Simulation summary

At the GGA-PBE level, Ag5LiF6 (space group P-3m1, #164) shows a volume of 13.9 Å^3/atom.
At the MACE-MPA-0 (machine-learned potential) level, CeIrSi3 (space group I4mm, #107) shows a formation energy of -0.84 eV per atom.
According to HSE06@PBE, HfSnGe2O8 (space group Cmm2) has a calculated band gap of 3.60 eV.
At the LDA (VWN) level, HgGa2 (space group I4/mcm, #140) (fixed AuGa2 cell) shows a density of states within about 0.2 eV of the Fermi energy of 0.366 states/eV per atom.
At the GFN1-xTB (tight binding) level, InGaAlP3 (space group P3m1) (remark: without LO-TO splitting) shows a maximum zone-center phonon frequency (no LO-TO splitting) of 379 cm⁻¹.
At the r²SCAN level, YCu2Er (space group Fm-3m, #225) shows a Debye temperature from elastic constants of 266.1 K.
At the GGA-PBE level, calcium carbonate (CaCO3) (space group Pnma, #62) (under uniaxial strain of -1% in the [001] direction) shows an average electron effective mass of 1.42 m₀.
At the r²SCAN+rVV10 level, PbSi4C3Ge2 (space group R3m, #160) (at 2 GPa) shows a lattice parameter a of 3.141 Å, a unit cell dimension c of 52.04 Å, a ρ of 5.612 g/cm^3, a mean nearest-neighbour distance of 2.083 Å, a distance from lead to the closest atom in its first coordination shell of 2.387 Å and a longest Pb bond length in the first coordination shell of 2.387 Å.
At the GGA-PBEsol level, HfZr2SiO8 (space group I-4) (on the lattice of HfZr2TiO8) shows a mean nearest-neighbour distance of 1.896 Å and a Si-site bond length averaged over the 4 nearest neighbours of 1.681 Å.
At the r²SCAN+D3(BJ)-ATM level, aluminium nitride (AlN) (under +2.4% shear between [0001] and [1-100]) (remark: without LO-TO splitting) shows a maximum zone-center phonon frequency (no LO-TO splitting) of 745 cm⁻¹. As measured, AlN (F-43m) has a highest zone-centre phonon of 646 cm⁻¹ (film, infrared spectroscopic ellipsometry).
According to MACE-MPA-0 (machine-learned potential), W3Mn (space group Pm-3n, #223) has a polycrystalline shear modulus in the Voigt-Reuss-Hill approximation of 79.03 GPa, a Young's modulus E in the Hill approximation of 195.7 GPa, a stiffness matrix element C11 of 277.1 GPa, a stiffness matrix element C12 of 48.45 GPa, a stiffness matrix element C44 of 61.48 GPa and a ν_VRH of 0.238.
According to GGA-PBEsol, hexagonal close-packed lanthanum metal (under uniaxial strain of +1.2% in the [11-20] direction) has a calculated band gap of 0.00 eV. When unstrained La (fcc, Fm-3m) is measured, the band gap is 0 eV (a metal, no gap).
At the HSE level, an isolated sheet of anhydrous magnesium chloride (MgCl2) shows a calculated band gap of 7.30 eV.
At the LDA level, In3Ga3Al2As8 (space group P3m1, #156) (remark: doubtful: it includes the strain energy of another functional's geometry) shows a formation energy of -0.28 eV per atom.
According to PET-OMat-S (machine-learned potential), HfMn3Fe3Ge6 (space group P2, #3) (remark: without LO-TO splitting) has a maximum zone-center phonon frequency (no LO-TO splitting) of 336 cm⁻¹.
At the LDA level, an isolated sheet of MnPTe3 shows a density of states within about 0.2 eV of the Fermi energy of 0.880 states/eV per atom, a spin polarisation of the electronic states near the Fermi level of -53.74 % and a highest spin moment of any atom of 1.588 μB.
At the PW91 level, Ba2SrSn3O9 (space group P4/mmm, #123) shows a formation energy of -2.22 eV per atom.
At the GGA-PBE level, CdCoO2 (space group P-4m2, #115) (under uniaxial strain of -1% in the [110] direction) (remark: doubtful) shows a density of states within about 0.4 eV of the Fermi energy of 0.343 states/eV per atom.
According to SevenNet-0 (machine-learned potential), B20 NiSi (space group P213) has a volume of 11.5 Å^3/atom. As measured, NiSi (Pnma) has a volume of 12.10 Å³/atom (diffraction).
At the r²SCAN level, lead(II) zirconate (PbZrO3) (space group Amm2, #38) (under uniaxial strain of -1% in the [010] direction) shows an average electron effective mass of 0.36 m₀.
According to GGA-PBEsol, KSbO3 (space group R-3) has a polycrystalline shear modulus in the Voigt-Reuss-Hill approximation of 34.16 GPa, a Young's modulus E in the Hill approximation of 88.46 GPa, a stiffness matrix element C11 of 171.6 GPa, a stiffness matrix element C12 of 81.45 GPa and a stiffness matrix element C13 of 27.92 GPa.
At the LDA level, Sr3HfNb2O9 (space group P4/mmm, #123) shows a density of states within about 0.4 eV of the Fermi energy of 0.166 states/eV per atom.
According to GGA-PBEsol, rock-salt aluminium arsenide ((001) in-plane biaxial strain of +1.5%) has a density of states within about 0.2 eV of the Fermi energy of 0.408 states/eV per atom, a Fermi-surface average of vF of 7.409 10⁵ m/s, an energy relative to the unstrained structure of 5.209 meV atom⁻¹ and an avg. in-plane stress (+ = tension) of 2.876 GPa.
According to LDA, Ti2Sn2S7Se (space group P3m1, #156) has a volume of 20.2 Å^3/atom.